Crystal & Symmetry & lab value & Functional & Volume per atom [Å³ per atom] \\
\hline
Cd$_{8}$SSe$_{7}$ & P3m1, no. 156 & - & Stillinger-Weber (force field) & 27.3 \\
strontium zirconium oxide SrZrO$_{3}$ & Cmcm, no. 63 & SrZrO3 (Pnma): volume 13.79 Å³/atom (diffraction) & rigid-ion Morse (force field) & 14.1 \\